{"compound": "wurtzite indium monoantimonide", "system": "shear strain of +2.25% between the [0001] and [11-20] directions", "method": "DFT (PBEsol)", "remark": "without LO-TO splitting", "highest optical phonon frequency at Γ [cm⁻¹]": 175, "measured": "unstrained InSb (zinc blende, F-43m): highest zone-centre phonon 180 cm⁻¹ (Raman spectroscopy)"}